First-principles data

Compound; Symmetry; System; Functional; Remark; Result; measured
LiCuIn₂Se₄; I-4, #82; -; DFT (r2SCAN); -; calculated energy band gap 0.81 eV; LiCuIn2Se4 (alloy, I-42d): band gap 1.5 eV
ScFe₄P₁₂; Im-3, #204; -; DFT (r2SCAN); -; bulk modulus 167 GPa; -
Fe9Ir7; Pm-3m; -; DFT (PBE); -; "largest atomic magnetic moment 2.97 μB; saturation magnetisation μ_0M_s 0.07 T; magnitude of the spin polarisation of the Fermi-level density of states 25 %; FM stabilisation energy against the most favourable competing order -96 meV per magnetic atom"; -
RbCoMn₃O₈; Cm, #8; -; r²SCAN+rVV10; -; signed distance to the hull of all other phases (positive above) -31 meV/atom; -
KFe₂OF₅; P4/mmm, #123; -; r²SCAN+U; -; "largest atomic magnetic moment 3.91 μB; saturation magnetisation μ_0M_s 0.00 T; FM stabilisation energy against the most favourable competing order -210 meV per magnetic atom"; -
VNi4As2; P42/mnm; -; DFT (r2SCAN); -; "largest atomic magnetic moment 2.34 μB; saturation magnetisation μ_0M_s 0.00 T; magnitude of the spin polarisation of the Fermi-level density of states 0.0 %; FM stabilisation energy against the most favourable competing order -31 meV per magnetic atom"; -
Ca2CuNiN2; P42/mnm; double counting: following, kelvin: 600; PBEsol+DMFT at 600 K; -; share of the density of states projected onto magnetic ions at the poorer gap edge in dynamical mean-field theory (0 if there is no gap or a wide band sets it) 48 %; -
Sr₂MnCrO₆; Cmc2₁, #36; -; r²SCAN+U; -; calculated energy band gap 0.49 eV; -
LiScSiO4; C2/m; -; DFT (r2SCAN); -; bulk modulus 72 GPa; LiScSiO4 (olivine, Pnma): bulk modulus 118 GPa (single crystal, 300 K, isothermal, K' fixed at 4, high-pressure X-ray diffraction)
GdPdAl; Pnma; -; DFT (r2SCAN); -; "largest atomic magnetic moment 7.11 μB; saturation magnetisation μ_0M_s 0.00 T; magnitude of the spin polarisation of the Fermi-level density of states 0.0 %; FM stabilisation energy against the most favourable competing order -9 meV per magnetic atom"; -
KLaCo4P4; P4/mmm; -; DFT (r2SCAN); -; atomic volume 16.9 Å^3/atom; -
Ti₂NbNi₉; R-3m, #166; -; DFT (r2SCAN); -; atomic volume 11.6 Å^3/atom; -
Zr₃Nb₆Ga; P4mm, #99; -; DFT (PBE); -; bulk modulus 130 GPa; -
Cd2SnSe4; Imma; -; r²SCAN+rVV10; -; "density 5.92 g cm⁻³; signed distance to the hull of all other phases (positive above) 51 meV/atom; cohesive energy 2.97 eV atom⁻¹"; -
ordered VBr₂.₅Cl₀.₅; Fdd2, #43; double counting: following, kelvin: 600; PBEsol+DMFT at 600 K, paramagnetic; -; "Eg (DMFT, paramagnetic) 0.3 eV; largest screened local moment along one axis from paramagnetic DMFT 2.1 μB; largest DMFT instantaneous local moment m_inst along the spin quantisation axis 2.31 μB"; -
Re2CoRuOs4; Amm2; -; DFT (r2SCAN); -; bulk modulus 394 GPa; -
Fe₇B₃; P6₃mc, #186; -; DFT (PBE); -; "largest atomic magnetic moment 1.94 μB; saturation magnetisation μ_0M_s 1.60 T; magnitude of the spin polarisation of the Fermi-level density of states 41 %; FM stabilisation energy against the most favourable competing order 87 meV per magnetic atom"; -
SrZnNF; P4/nmm; -; hybrid DFT (HSE06); -; calculated energy band gap 2.51 eV; -
kalsilite KAlSiO₄; P31c, #159; -; DFT (PBE); -; total magnetic moment per atom 0.00 μB per atom; -
Li₂MgTi₃O₈; R3m, #160; -; hybrid DFT (HSE06); -; calculated smallest direct band-gap energy Eg,dir 4.27 eV; -
RbYb2Br5; I4/mcm; -; r²SCAN+rVV10; -; atomic volume 29.3 Å^3/atom; -
Gd₂Pd₂Pt₅; C2, #5; -; DFT (r2SCAN); -; total magnetic moment per atom 1.57 μB per atom; -
LiDyS₂; P6₃/mmc, #194; -; vdW-DF3-opt2; 4f levels left out; calculated smallest direct band-gap energy Eg,dir 2.28 eV; -
Nb₂Mn₂FeB₂; Pmmn, #59; -; DFT (r2SCAN); -; "density 7.19 g cm⁻³; signed distance to the hull of all other phases (positive above) 34 meV/atom; cohesive energy 5.65 eV atom⁻¹; electronic DOS g(EF) 0.37 per eV per atom"; -
BeMoO₄; I-4, #82; -; DFT (r2SCAN); -; enthalpy of formation -2.36 eV atom⁻¹; -
Cs₄Au₃NH₂; Amm2, #38; -; r²SCAN+rVV10; -; total magnetic moment per atom 0.00 μB per atom; -
Ra₂LaBiO₆; P4/mnc, #128; -; DFT (r2SCAN); -; total magnetic moment per atom 0.00 μB per atom; -
La₃MgBi₅; P6₃/mcm, #193; -; DFT (r2SCAN); -; "density 8.90 g cm⁻³; signed distance to the hull of all other phases (positive above) 60 meV/atom; cohesive energy 3.64 eV atom⁻¹; electronic DOS g(EF) 0.60 per eV per atom"; -
Eu2Y2ON3; P4/mmm; -; DFT (r2SCAN); -; total magnetic moment per atom 1.62 μB per atom; -
Cu3Mn2O3F3; P1; -; DFT (r2SCAN); -; "largest atomic magnetic moment 3.22 μB; saturation magnetisation μ_0M_s 0.00 T; FM stabilisation energy against the most favourable competing order -31 meV per magnetic atom"; -
ScAsO₄; Cmcm, #63; -; DFT (r2SCAN); -; enthalpy of formation -2.40 eV atom⁻¹; -
Mg₃VO₄; R-3m, #166; -; DFT (r2SCAN); -; enthalpy of formation -2.79 eV atom⁻¹; -